First-principles data

1. triclinic K2Au2SnS4 in P-1, No. 2: BLYP volume 37.2 Å³ per atom [measured: volume 26.85 Å³/atom (diffraction)]
2. ilmenite-type MgSiO3: HSEsol lattice constant a 4.700 Å, lattice constant c 13.474 Å [measured: a = 4.722, c = 13.56 Å (ilmenite, hexagonal setting, powder X-ray diffraction)]